{"formula": "Ag2SrS2", "sg": "P-3m1", "xc": "PBEsol on HSE06 bands+SOC", "isotropically averaged electron mobility μe at room temperature [cm²/Vs]": 193.4, "in-plane (basal) electron mobility at room temperature [cm²/Vs]": 188.7, "mobility of electrons parallel to the c axis at room temperature [cm²/Vs]": 202.8}
{"formula": "AlSc2YN4", "sg": "Cmmm", "xc": "PBEsol on HSE06 bands+SOC", "remark": "doubtful", "isotropically averaged electron mobility μe at room temperature [cm²/Vs]": 675.2, "mean electron mobility in the plane of strain at room temperature [cm²/Vs]": 627.9, "μe,⊥(300 K) along the strain-plane normal [cm²/Vs]": 769.7, "isotropically averaged hole mobility (T = 300 K) [cm²/Vs]": 357.9, "hole mobility at room temperature averaged over directions in the strained plane [cm²/Vs]": 428.3, "hole mobility μ⊥ at room temperature (perpendicular to the strain plane) [cm²/Vs]": 217.2}
{"formula": "Zn2KRbP2", "sg": "P-3m1", "xc": "PBEsol on HSE06 bands+SOC", "isotropically averaged electron mobility μe at room temperature [cm²/Vs]": 334.8, "in-plane (basal) electron mobility at room temperature [cm²/Vs]": 383.1, "mobility of electrons parallel to the c axis at room temperature [cm²/Vs]": 238.1, "isotropically averaged hole mobility (T = 300 K) [cm²/Vs]": 53.39, "mobility of holes parallel to the basal plane at room temperature [cm²/Vs]": 77.78, "hole mobility along the c axis at room temperature [cm²/Vs]": 4.629}
{"formula": "Ga2BP3", "sg": "P3m1", "case": "-1.2% uniaxial strain along [0001]", "xc": "PBEsol on HSE06 bands+SOC", "isotropically averaged electron mobility μe at room temperature [cm²/Vs]": 127.0, "electron mobility μe in the loading direction at room temperature [cm²/Vs]": 65.93, "average μe perpendicular to the stress direction at room temperature [cm²/Vs]": 157.5, "isotropically averaged hole mobility (T = 300 K) [cm²/Vs]": 482.3, "300 K mobility of holes in the loading direction [cm²/Vs]": 228.6, "average μh normal to the stress axis at room temperature [cm²/Vs]": 609.1}
{"formula": "GaAlPAs", "sg": "R3m", "case": "-2% uniaxial strain along [0001]", "xc": "PBEsol on HSE06 bands+SOC", "isotropically averaged electron mobility μe at room temperature [cm²/Vs]": 1300, "electron mobility μe in the loading direction at room temperature [cm²/Vs]": 694.8, "average μe perpendicular to the stress direction at room temperature [cm²/Vs]": 1602, "isotropically averaged hole mobility (T = 300 K) [cm²/Vs]": 328.4, "300 K mobility of holes in the loading direction [cm²/Vs]": 680.1, "average μh normal to the stress axis at room temperature [cm²/Vs]": 152.5}
{"formula": "ZnMg3O4", "sg": "Pm-3m", "case": "-1.5% uniaxial strain along [111]", "xc": "PBEsol on HSE06 bands+SOC", "isotropically averaged electron mobility μe at room temperature [cm²/Vs]": 317.4, "electron mobility μe in the loading direction at room temperature [cm²/Vs]": 312.4, "average μe perpendicular to the stress direction at room temperature [cm²/Vs]": 320.0}
{"formula": "ZnMgO2", "sg": "P4/nmm", "case": "-3% biaxial strain in the (001) plane", "xc": "PBEsol on HSE06 bands+SOC", "isotropically averaged electron mobility μe at room temperature [cm²/Vs]": 191.9, "mean electron mobility in the plane of strain at room temperature [cm²/Vs]": 206.8, "μe,⊥(300 K) along the strain-plane normal [cm²/Vs]": 162.2}
{"formula": "AuScGe", "sg": "F-43m", "xc": "PBEsol on HSE06 bands+SOC", "isotropically averaged electron mobility μe at room temperature [cm²/Vs]": 198.8, "electron mobility μe in the loading direction at room temperature [cm²/Vs]": 198.8, "average μe perpendicular to the stress direction at room temperature [cm²/Vs]": 198.8, "isotropically averaged hole mobility (T = 300 K) [cm²/Vs]": 756.5, "300 K mobility of holes in the loading direction [cm²/Vs]": 756.5, "average μh normal to the stress axis at room temperature [cm²/Vs]": 756.5}
{"formula": "wurtzite SiC", "xc": "PBEsol on HSE06 bands+SOC", "isotropically averaged electron mobility μe at room temperature [cm²/Vs]": 1694, "in-plane (basal) electron mobility at room temperature [cm²/Vs]": 1387, "mobility of electrons parallel to the c axis at room temperature [cm²/Vs]": 2308, "isotropically averaged hole mobility (T = 300 K) [cm²/Vs]": 141.0, "mobility of holes parallel to the basal plane at room temperature [cm²/Vs]": 148.4, "hole mobility along the c axis at room temperature [cm²/Vs]": 126.2, "measured": "SiC (4-layer polytype, P63mc): electron mobility 900 cm²/(V s) (300 K, handbook's upper value for pure samples); SiC (4H, P63mc): electron mobility 1000 cm²/(V s) (in the basal plane, 298 K, low doping), electron mobility 0.1 m²/(V s) (along c), hole mobility 120 cm²/(V s) (in the basal plane, 298 K), hole mobility 115 cm²/(V s) (along c, 298 K, light doping, 1e14 cm-3); SiC (phase not stated): hole mobility 40 cm²/(V s) (single crystal, 300 K)"}
{"formula": "GaIn2ScN4", "sg": "R3m", "xc": "PBEsol on HSE06 bands+SOC", "isotropically averaged electron mobility μe at room temperature [cm²/Vs]": 1055, "in-plane (basal) electron mobility at room temperature [cm²/Vs]": 1012, "mobility of electrons parallel to the c axis at room temperature [cm²/Vs]": 1141, "isotropically averaged hole mobility (T = 300 K) [cm²/Vs]": 42.39, "mobility of holes parallel to the basal plane at room temperature [cm²/Vs]": 47.30, "hole mobility along the c axis at room temperature [cm²/Vs]": 32.57}
{"formula": "GaBP2", "sg": "R3m", "xc": "PBEsol on HSE06 bands+SOC", "isotropically averaged electron mobility μe at room temperature [cm²/Vs]": 541.4, "in-plane (basal) electron mobility at room temperature [cm²/Vs]": 508.7, "mobility of electrons parallel to the c axis at room temperature [cm²/Vs]": 606.8, "electron mobility μe in the loading direction at room temperature [cm²/Vs]": 508.7, "average μe perpendicular to the stress direction at room temperature [cm²/Vs]": 557.8, "isotropically averaged hole mobility (T = 300 K) [cm²/Vs]": 646.3}
{"formula": "NaKPH", "sg": "P3m1", "xc": "PBEsol on HSE06 bands+SOC", "isotropically averaged electron mobility μe at room temperature [cm²/Vs]": 60.33, "in-plane (basal) electron mobility at room temperature [cm²/Vs]": 75.36, "mobility of electrons parallel to the c axis at room temperature [cm²/Vs]": 30.26}
{"formula": "zinc-blende CdS", "case": "+0.5% uniaxial strain along [001]", "xc": "PBEsol on HSE06 bands+SOC", "isotropically averaged electron mobility μe at room temperature [cm²/Vs]": 416.6, "electron mobility μe in the loading direction at room temperature [cm²/Vs]": 418.7, "average μe perpendicular to the stress direction at room temperature [cm²/Vs]": 415.5, "isotropically averaged hole mobility (T = 300 K) [cm²/Vs]": 29.43, "300 K mobility of holes in the loading direction [cm²/Vs]": 28.74, "average μh normal to the stress axis at room temperature [cm²/Vs]": 29.77, "measured": "unstrained CdS (sphalerite, F-43m): electron mobility 20 cm²/(V s); unstrained CdS (wurtzite, P63mc): hole mobility 50 cm²/(V s) (300 K)"}
{"formula": "Sr2Ge", "sg": "Fm-3m", "case": "-1% uniaxial strain along [111]", "xc": "PBEsol on HSE06 bands+SOC", "isotropically averaged electron mobility μe at room temperature [cm²/Vs]": 56.40, "electron mobility μe in the loading direction at room temperature [cm²/Vs]": 56.13, "average μe perpendicular to the stress direction at room temperature [cm²/Vs]": 56.53, "isotropically averaged hole mobility (T = 300 K) [cm²/Vs]": 13.52, "300 K mobility of holes in the loading direction [cm²/Vs]": 18.63, "average μh normal to the stress axis at room temperature [cm²/Vs]": 10.96}
{"formula": "GeSiO4", "sg": "Cmmm", "xc": "PBEsol on HSE06 bands+SOC", "isotropically averaged electron mobility μe at room temperature [cm²/Vs]": 349.1, "mean electron mobility in the plane of strain at room temperature [cm²/Vs]": 372.0, "μe,⊥(300 K) along the strain-plane normal [cm²/Vs]": 303.4}
{"formula": "Ga2S3", "sg": "Imm2", "xc": "PBEsol on HSE06 bands+SOC", "isotropically averaged electron mobility μe at room temperature [cm²/Vs]": 226.6, "mean electron mobility in the plane of strain at room temperature [cm²/Vs]": 221.6, "μe,⊥(300 K) along the strain-plane normal [cm²/Vs]": 236.6, "isotropically averaged hole mobility (T = 300 K) [cm²/Vs]": 12.99, "hole mobility at room temperature averaged over directions in the strained plane [cm²/Vs]": 15.93, "hole mobility μ⊥ at room temperature (perpendicular to the strain plane) [cm²/Vs]": 7.115, "measured": "Ga2S3 (β, hexagonal, P63mc): electron mobility 28 cm²/(V s)"}
{"formula": "Sr2OTe", "sg": "P4/nmm", "xc": "PBEsol on HSE06 bands+SOC", "isotropically averaged electron mobility μe at room temperature [cm²/Vs]": 60.09, "in-plane (basal) electron mobility at room temperature [cm²/Vs]": 74.91, "mobility of electrons parallel to the c axis at room temperature [cm²/Vs]": 30.44}
{"formula": "Al2GaN3", "sg": "I-4m2", "case": "-1.5% uniaxial strain along [001]", "xc": "PBEsol on HSE06 bands+SOC", "isotropically averaged electron mobility μe at room temperature [cm²/Vs]": 507.8, "electron mobility μe in the loading direction at room temperature [cm²/Vs]": 572.2, "average μe perpendicular to the stress direction at room temperature [cm²/Vs]": 475.6, "isotropically averaged hole mobility (T = 300 K) [cm²/Vs]": 35.19, "300 K mobility of holes in the loading direction [cm²/Vs]": 33.67, "average μh normal to the stress axis at room temperature [cm²/Vs]": 35.94}
{"formula": "WSSe", "sg": "R3m", "case": "at 2 GPa", "xc": "PBEsol on HSE06 bands+SOC", "isotropically averaged electron mobility μe at room temperature [cm²/Vs]": 782.4, "in-plane (basal) electron mobility at room temperature [cm²/Vs]": 720.7, "mobility of electrons parallel to the c axis at room temperature [cm²/Vs]": 905.7, "isotropically averaged hole mobility (T = 300 K) [cm²/Vs]": 533.5, "mobility of holes parallel to the basal plane at room temperature [cm²/Vs]": 653.4, "hole mobility along the c axis at room temperature [cm²/Vs]": 293.9}
{"formula": "RbAlSi", "sg": "P63/mmc", "xc": "PBEsol on HSE06 bands+SOC", "isotropically averaged electron mobility μe at room temperature [cm²/Vs]": 317.5, "in-plane (basal) electron mobility at room temperature [cm²/Vs]": 402.3, "mobility of electrons parallel to the c axis at room temperature [cm²/Vs]": 147.9, "isotropically averaged hole mobility (T = 300 K) [cm²/Vs]": 43.39, "mobility of holes parallel to the basal plane at room temperature [cm²/Vs]": 64.35, "hole mobility along the c axis at room temperature [cm²/Vs]": 1.480}
{"formula": "CdLiKO2", "sg": "P3m1", "xc": "PBEsol on HSE06 bands+SOC", "isotropically averaged electron mobility μe at room temperature [cm²/Vs]": 92.53, "in-plane (basal) electron mobility at room temperature [cm²/Vs]": 94.58, "mobility of electrons parallel to the c axis at room temperature [cm²/Vs]": 88.41}
{"formula": "chalcopyrite MgSiAs2", "sg": "I-42d", "xc": "PBEsol on HSE06 bands+SOC", "isotropically averaged electron mobility μe at room temperature [cm²/Vs]": 494.4, "in-plane (basal) electron mobility at room temperature [cm²/Vs]": 535.5, "mobility of electrons parallel to the c axis at room temperature [cm²/Vs]": 412.2, "isotropically averaged hole mobility (T = 300 K) [cm²/Vs]": 433.3, "mobility of holes parallel to the basal plane at room temperature [cm²/Vs]": 331.2, "hole mobility along the c axis at room temperature [cm²/Vs]": 637.6}
{"formula": "1T-HfS2", "sg": "P-3m1", "xc": "PBEsol on HSE06 bands+SOC", "isotropically averaged electron mobility μe at room temperature [cm²/Vs]": 29.09, "in-plane (basal) electron mobility at room temperature [cm²/Vs]": 37.49, "mobility of electrons parallel to the c axis at room temperature [cm²/Vs]": 12.30, "mean electron mobility in the plane of strain at room temperature [cm²/Vs]": 37.49, "μe,⊥(300 K) along the strain-plane normal [cm²/Vs]": 12.30, "isotropically averaged hole mobility (T = 300 K) [cm²/Vs]": 22.04}
{"formula": "wurtzite CdSe", "sg": "P63mc", "case": "-2.25% uniaxial strain along [11-20]", "xc": "PBEsol on HSE06 bands+SOC", "isotropically averaged electron mobility μe at room temperature [cm²/Vs]": 729.8, "electron mobility μe in the loading direction at room temperature [cm²/Vs]": 717.3, "average μe perpendicular to the stress direction at room temperature [cm²/Vs]": 736.0, "isotropically averaged hole mobility (T = 300 K) [cm²/Vs]": 53.21, "300 K mobility of holes in the loading direction [cm²/Vs]": 92.75, "average μh normal to the stress axis at room temperature [cm²/Vs]": 33.44, "measured": "unstrained CdSe (hexagonal (α), P63mc): electron mobility 650 cm²/(V s), hole mobility 75 cm²/(V s)"}